Simulation summary

Crystal, Space group, Case, Theory, Result, measured
GaS, "R-3m, rhombohedral", "substitutional nickel impurity at the sulfur site, 1-in-14 replacement", DFT-LDA, calculated widest gap near the Fermi level 0.887 eV; calculated gap between filled and empty levels 0.887 eV, "GaS (3-layer polytype, R-3m): band gap 2.55 eV (film, room-temperature photoluminescence)"
O12Sc6Te, "R-3, rhombohedral", -, optB88-vdW, calculated widest gap near the Fermi level 3.797 eV; calculated gap between filled and empty levels 3.797 eV, -
melilite-type Ge2OS6Sr2Zn, -, "substitutional nitrogen impurity at the sulfur site (next to 1 Ge), 1-in-12 replacement", HSE06 hybrid DFT, calculated widest gap near the Fermi level 2.533 eV; calculated gap between filled and empty levels 2.533 eV; net spin moment of the cell 1 μB; largest spin moment on one atom 0.561 μB, undoped Ge2OS6Sr2Zn (P-421m): band gap 3.0 eV (optical)
BaLa2S5Zn, "I4/mcm, tetragonal", "substitutional yttrium impurity at the lanthanum site, 1-in-8 replacement", revM06, calculated widest gap near the Fermi level 3.721 eV; calculated gap between filled and empty levels 3.721 eV, -